As measured, LaZn11 (I41/amd) has a band gap of 0 eV (a metal, no gap). tetragonal intermetallic LaZn$_{11}$ (I4$_1$/amd, #141) was studied in revTPSS, where its theoretical band gap equals 0.00 eV.
Within r²SCAN, rhombohedral intermetallic Sc$_2$Ni$_3$Ir (R$\bar{3}$m, #166) is found to have a theoretical band gap of 0.00 eV.
Within DD-r²SCANH with spin-orbit coupling, orthorhombic PSbSiZn (I2$_1$2$_1$2$_1$, #24) is found to have a theoretical band gap of 0.96 eV.
Cu2CdSnSe3S (Cm) was studied in HSE, where its theoretical band gap equals 0.74 eV.